First-principles data

rhombohedral Ag₅F₃ in R32 / HSE / calculated least direct gap 2.75 eV / density 6.33 g/cm³ / energy above competing phases 55 meV/atom
CsCl-type cesium fluoride / HSE / calculated least direct gap 8.01 eV
monoclinic BaSbO₃ in C2/m / r²SCAN / calculated least direct gap 1.84 eV [experimental value: BaSbO3 (breathing-distorted cubic perovskite, Fm-3m): smallest direct gap 2.54 eV (powder, 300 K, diffuse reflectance spectroscopy)]
rhombohedral potassium beryllium fluoroborate in R-3c / HSE / calculated least direct gap 8.39 eV [experimental value: KBe2(BO3)F2 (R32): optical gap 8.43 eV (UV absorption edge)]
hexagonal ordered KW₁.₅Mo₁.₅S₃ in P-6 / HSE / calculated least direct gap 0.67 eV
monoclinic Fe₈Co₃O₁₆ in P2/m / r²SCAN+U / calculated least direct gap 0.98 eV
monoclinic Sr₇S₂Br₁₀ in Pm / HSE / calculated least direct gap 3.61 eV
orthorhombic BiCaNa in Pnma / HSE / calculated least direct gap 0.87 eV
monoclinic Al₂SiO₅ in P2₁/m / HSE / calculated least direct gap 7.27 eV [experimental value: Al2SiO5 (Pnma): band gap 9.1 eV (single crystal, XPS valence edge plus core-level electron energy loss onset)]
Cs5Co2O7 in P21 / r²SCAN+U / calculated least direct gap 0.20 eV
Ag2SnTe2 in P63/mmc / HSE / calculated least direct gap 0.73 eV
rhombohedral TcNiO₃ in R-3 / r²SCAN+U / calculated least direct gap 1.51 eV
MnTc2O8 in C2/c / HSE / calculated least direct gap 2.72 eV
monoclinic Ti₃Li₄O₈ in C2 / HSE / calculated least direct gap 4.14 eV
BaCdO2 in Pnma / r²SCANh / calculated least direct gap 2.29 eV / density 6.96 g/cm³ / energy above competing phases -23 meV/atom
cubic IrBiTe in P2₁3 / HSE / calculated least direct gap 1.26 eV
high-pressure rhombohedral chlorate of potash / r²SCAN / calculated least direct gap 5.53 eV [experimental value: KClO3 (P21/m): band gap 8.0 eV (reflection and photoemission yield spectra)]
KNa5O3 in Imm2 / HSE / calculated least direct gap 3.33 eV / density 2.42 g/cm³
Cs2AgAu in Fm-3m / HSE / calculated least direct gap 0.98 eV
monoclinic Ta₂Hf₂Cr₃O₁₂ in C2/m / GGA-PBE / calculated least direct gap 0.83 eV
trigonal PtLi₂O₆H₆ in P-31m / HSE / calculated least direct gap 4.17 eV
monoclinic ScCaNaO₃ in C2/m / HSE / calculated least direct gap 5.83 eV
AlPO4 in I-4 / r²SCAN / calculated least direct gap 6.31 eV
tetragonal YbHBr in P4/nmm / r²SCAN / calculated least direct gap 0.88 eV